Q: What does r²SCAN give for a neutral C interstitial in MnAu5Cu [P4/mmm] (28-atom cell, from the pure elements)?
A: The defect formation enthalpy ΔH$_f$ is 3.55 eV.

Task: estimate the GGA-PBEsol result for RbO4Br [Pnma].
Answer: lowest zone-center optical phonon frequency (negative if imaginary) 25.92 1/cm

Task: estimate the r²SCAN result for magnesium-site cadmium (4-fold site) in β′-Mg$_9$Si$_5$ (1 in 18).
Answer: energy of substitution 0.44 eV

Q: What does LDA give for Ni$_2$Ir [I4/mmm] (remark: doubtful: it includes the strain energy of another functional's geometry)?
A: The ΔH$_f$ is 0.06 eV/atom.

Task: estimate the r2SCAN+rVV10 result for PbFI [P4/nmm].
Answer: unit-cell parameter a 4.217 Å, unit-cell edge length c 8.879 Å, mass per unit volume 7.428 g/cm³, average nearest-neighbor distance ⟨d$_{NN}$⟩ 2.819 Å and avg. interlayer spacing 8.879 Å
Experiment gives it a = 4.23, c = 8.77 Å.

Q: What does rMS-RPBEl give for a sheet of HfSn$_2$SiO$_6$ [R3] (4 layers) (remark: doubtful)?
A: The IP is 4.36 eV.

Task: estimate the GGA-PBEsol result for indium-site cadmium in In$_3$Ni$_3$Mg$_2$ [P6$_3$/mcm] (1 in 12).
Answer: mean density of states in a window of roughly ±0.4 eV centred on E$_F$ 0.411 states/eV per atom

Task: estimate the GGA-PBEsol result for the (11-20) surface of CaPdCuGa [R3m] (12.8 Å film).
Answer: calculated energy band gap 0.00 eV

Q: What does GGA-PBEsol give for La substituting for Ba in BaPdNiO4 [Imma] (1 in 4) (remark: doubtful: the moment doesn't fit the electron count, so bands are partly filled on this k-mesh)?
A: The cell spin magnetic moment is 8.556 μB and the largest local spin magnetic moment μ$_{spin}$ is 1.397 μB.

Q: What does LDA give for the neutral lead self-interstitial in PbCoIrO$_6$ [P312] (27-atom cell)?
A: The mean density of states in a window of roughly ±0.4 eV centred on E$_F$ is 0.516 states/eV per atom.

Q: What does WC give for bromine-site chlorine in RbCsBrI [P4/mmm] (1 in 8)?
A: The calculated maximum bandgap in the neighbourhood of the Fermi energy is 3.893 eV and the calculated HOMO-LUMO gap is 3.893 eV.

Q: What does GGA-PBEsol give for Co$_2$Zr$_3$Mg(101) surface [P4/mmm] (5.9 Å film)?
A: The work function φ is 3.80 eV.

Q: What does r²SCAN give for AuV [P2$_1$/m]?
A: The mean density of states in a window of roughly ±0.2 eV centred on E$_F$ is 0.773 states/eV per atom and the average Fermi velocity is 3.247 10⁵ m/s.

Q: What does r²SCAN give for a neutral iridium vacancy (next to 4 Ir, 4 W and 4 Zn) in ZnIr$_3$W$_2$ [P4/mmm] (24-atom cell)?
A: The average displacement of first-nearest-neighbor atoms away from the defect site is -0.019 Å and the maximum host-atom displacement is 0.070 Å.

Task: estimate the MS0 result for PbIn$_9$Zr$_4$Mg$_2$ [Cm] (close pair).
Answer: mean density of states in a window of roughly ±0.4 eV centred on E$_F$ 0.461 states/eV per atom

Q: What does r²SCAN give for Rh$_3$IrMo$_8$Nb$_4$ [Cm]?
A: The average volume per atom is 15.8 Å³ per atom.

Task: estimate the HSE06 result for a neutral fluorine vacancy in NaK$_3$P$_2$O$_6$F$_2$ [P$\bar{3}$m1] (42-atom cell).
Answer: calculated maximum bandgap in the neighbourhood of the Fermi energy 2.757 eV, calculated HOMO-LUMO gap 2.757 eV, cell spin magnetic moment 1 μB and largest local spin magnetic moment μ$_{spin}$ 0.104 μB

Task: estimate the GGA-PBEsol result for Na$_2$SrSeS [C2/m].
Answer: average nearest-neighbor distance around S (CN = 7) 2.922 Å and average nearest-neighbor distance around Se (CN = 7) 2.965 Å

Q: What does GGA-PBEsol give for AlInSe$_2$ [P$\bar{1}$]?
A: The electron effective mass m* is 0.27 m0.

Q: What does r²SCAN give for Co substituting for Cu in CuGa5 [I4/mcm] (1 in 4)?
A: The mean density of states in a window of roughly ±0.4 eV centred on E$_F$ is 0.236 states/eV per atom.

Q: What does HSE06 give for In$_3$PdSc$_4$(110) surface [P4/mmm] (4.6 Å film)?
A: The calculated energy band gap is 0.00 eV.

Task: estimate the r²SCAN result for nitrogen-site carbon (next to 3 Mg and 3 Ta) in MnTa$_3$Mg$_4$N$_8$ [R$\bar{3}$m] (1 in 16).
Answer: energy of substitution 1.87 eV

Q: What does GGA-PBEsol give for a (100) film of Al$_4$CuRu (about 12 Å thick, with In for the outermost Al)?
A: The average nearest-neighbor distance ⟨d$_{NN}$⟩ is 2.524 Å, the vertical distance between the top and bottom atoms is 11.25 Å and the nearest-neighbour separation between a substitutional atom and the host film is 2.661 Å.

Task: estimate the GGA-PBEsol result for neutral antisite germanium on the iridium sublattice (site 2 of 3) in ZnIr$_4$Ca$_2$Ge$_3$ [P$\bar{4}$m2] (30-atom cell, from the pure elements).
Answer: defect formation enthalpy ΔH$_f$ 1.76 eV

Q: What does r2SCAN+rVV10 give for Se substituting for Ru in Ca2Ru2O7 [I41/amd] (1 in 8)?
A: The energy of substitution is 1.42 eV.

Task: estimate the BEEF-vdW result for the (010) surface of Ba3LaO4 [C2/m] (9.4 Å film).
Answer: work function φ 2.64 eV

Q: What does r²SCAN give for hafnium-site tantalum in HfMnF$_6$ [R$\bar{3}$] (1 in 4)?
A: The cell spin magnetic moment is 21 μB and the largest local spin magnetic moment μ$_{spin}$ is 4.449 μB.

Q: What does LAK give for La substituting for W (12-fold site) in W [Pm-3n] (3.12% La)?
A: The mean density of states in a window of roughly ±0.4 eV centred on E$_F$ is 0.500 states/eV per atom.

Task: estimate the GGA-PBEsol result for a neutral oxygen vacancy (next to 2 Ta) in Ta$_2$FeBa$_3$O$_9$ [P$\bar{3}$m1] (30-atom cell, from the pure elements).
Answer: defect formation enthalpy ΔH$_f$ 6.24 eV

Q: What does HISS give for the (100) surface of Fe5Ir [Cmmm] (6.1 Å film)?
A: The magnetic moment is 2.75 μ_B/atom.

Q: What does HSE06 give for Na$_2$RbAsO$_4$ [I222]?
A: The calculated energy band gap is 5.43 eV.

Task: estimate the r2SCAN+rVV10 result for the neutral hydrogen interstitial in NiMnY$_2$O$_6$ [C2/m] (40-atom cell).
Answer: cell spin magnetic moment 21 μB and largest local spin magnetic moment μ$_{spin}$ 2.743 μB